* VWRhPd (Pmmm): DFT (PBEsol) cell volume per atom 14.0 Å³/atom
* Ca2HfZrSb4 (P2/m): vdW-DF2 cell volume per atom 30.4 Å³/atom
* intermetallic TaIrCu (Imm2, orthorhombic): optB86b-vdW calculated band-gap energy 0.00 eV
* Cd3Mg2Se3Te2 (R3m, rhombohedral), uniaxial strain ∥ [0001]: -2.4%: r2SCAN meta-GGA lowest Γ-point phonon frequency excluding acoustic modes (imaginary reported as negative) 22.34 cm⁻¹
* intermetallic ZnAg (P4/nmm, tetragonal): WC (remark: doubtful) ⟨v_F⟩ 11.34 10⁵ m/s
* Al5As4In2P3 (R3m, rhombohedral): DFT (PBEsol) calculated band-gap energy 1.21 eV
* gallium chloride (GaCl) (C2/m, monoclinic), [100], [010] shear strain component = +3.6%: HSE06+D3 (remark: without LO-TO splitting) highest-frequency Γ mode without LO–TO splitting 321 cm⁻¹
* CsAgAsCl6 (C2), +1% uniaxial strain along [001]: PET-OMAD-S (machine-learned potential) (remark: without LO-TO splitting) highest-frequency Γ mode without LO–TO splitting 273 cm⁻¹
* Pb2SSb2Te4 (R3m, rhombohedral): PBE0 calculated smallest direct gap 0.853 eV
* F (Fmmm, orthorhombic), at 2 GPa: rVV10 lowest Γ-point phonon frequency excluding acoustic modes (imaginary reported as negative) -62.14 cm⁻¹
* Br2CdCl2K2 (I4/mmm, tetragonal): DFT (PBEsol) lowest Γ-point phonon frequency excluding acoustic modes (imaginary reported as negative) 29.09 cm⁻¹, mean clamped-ion dielectric constant 3.088, zero-frequency electronic refractive index (directional average) 1.757, Δn (n_e − n_o) 0.008
* G-phase Al12Mn: DFT (PBEsol) (remark: without LO-TO splitting) highest-frequency Γ mode without LO–TO splitting 377 cm⁻¹
* barium strontium zirconium oxide (BaSrZr2O6) (Imm2, orthorhombic), constrained to the BaSrPb2O6 lattice: HSE06 hybrid DFT average distance from each atom to its closest neighbor 2.243 Å, mean distance between the zirconium site and the 6 closest atoms 2.129 Å
* zirconium titanium selenide (ZrTiSe4) (P2/m, monoclinic), uniaxial strain ∥ [010]: -3%: r2SCAN+D3(BJ) cell volume per atom 23.3 Å³/atom [experimental value: unstrained ZrTiSe4 (P2/m): volume = 23.13 Å³/atom (diffraction)]
* Ba2SeF2 (I4/mmm): HLE17 (remark: doubtful) harmonic mean of the directional hole effective masses 1.406 m0
* Cd4Zn2Se2Te3S (P1), -1% biaxial strain in the (100) plane: r2SCAN meta-GGA cell volume per atom 28.6 Å³/atom
* AsCuIn2Se2 (I-4m2, tetragonal): BEEF-vdW lowest Γ-point phonon frequency excluding acoustic modes (imaginary reported as negative) 38.17 cm⁻¹
* As3B4P (P-43m, cubic): PET-OMAD-S (machine-learned potential) longitudinal acoustic velocity (polycrystalline average) 7.838 km s⁻¹, polycrystalline shear wave velocity 4.881 km s⁻¹, elastic Debye temperature θ_D 679.5 K
* cesium silver iodide (Cs3Ag2I) (P4/mmm, tetragonal): SevenNet-l3i5 (machine-learned potential) Voigt–Reuss–Hill shear modulus 3.98 GPa, VRH Young's modulus 10.64 GPa, elastic constant C11 14.87 GPa, elastic constant C12 6.39 GPa, elastic constant C13 7.92 GPa, elastic constant C33 28.65 GPa
* intermetallic ScCu4In (F-43m, cubic): PET-OMat-S (machine-learned potential) (remark: without LO-TO splitting) highest-frequency Γ mode without LO–TO splitting 296 cm⁻¹
* BrI2Li2Na (I4/mmm, tetragonal): GW (G0W0 from r2SCAN) calculated band-gap energy 6.26 eV
* YPt2Al3 (P6/mmm): SOGGA calculated band-gap energy 0.00 eV
* SrAg2Zn (R-3m): DFT (PBEsol) direction-averaged ρλ 12.33 10⁻¹⁶ Ω m², product of resistivity and electron mean free path in the ab plane 10.01 10⁻¹⁶ Ω m², ρ × λ parallel to the c axis 22.99 10⁻¹⁶ Ω m², Poisson's ratio (Voigt–Reuss–Hill average) 0.304, longitudinal acoustic velocity (polycrystalline average) 3.375 km s⁻¹, polycrystalline shear wave velocity 1.792 km s⁻¹
* intermetallic Hf8Pd (I4/mmm, tetragonal): SG4 ΔE_f -0.05 eV/atom
* ZrTiAl6 (P4/mmm): SCAN (remark: doubtful: it includes the strain energy of another functional's geometry) ΔE_f -0.45 eV/atom
* KInO2 (P63/mmc), +2% biaxial strain in the (11-20) plane, other dimensions held: MACE-MPA-0 (machine-learned potential) lowest Γ-point phonon frequency excluding acoustic modes (imaginary reported as negative) 41.48 cm⁻¹
* Mg2Cd3S5 (Imm2), -1% biaxial strain in the (100) plane: SevenNet-l3i5+D3(BJ) (machine-learned potential) ΔE vs. the undeformed cell 1.115 meV/atom, average in-plane stress (tensile positive) -0.744 GPa
* strontium palladium aluminum germanide (Sr3PdAl3Ge2) (P-62m, hexagonal): r2SCAN meta-GGA phonon contribution to the basal-plane electrical resistivity at 300 K 56.54 micro-ohm cm, c-axis electron-phonon resistivity at 300 K 159.2 micro-ohm cm, electron-phonon coupling constant λ 0.486, conduction-electron mean free path at 300 K 5.099 nm
* rubidium potassium gold antimonide (RbK4AuSb2) (R-3m, rhombohedral): DD-PBE0 calculated smallest direct gap 1.896 eV
* xenotime O4PY (I41/amd, tetragonal): PET-OMAD-S (machine-learned potential) bulk modulus 143 GPa [experimental value: bulk modulus = 132 GPa (zircon, ultrasound)]
* aluminum carbide (Al3C) (R-3m, rhombohedral): r2SCAN meta-GGA cell volume per atom 13.3 Å³/atom
* Ti4Pt4Sn3Si (Pmm2): DFT (PBEsol) (remark: without LO-TO splitting) highest-frequency Γ mode without LO–TO splitting 319 cm⁻¹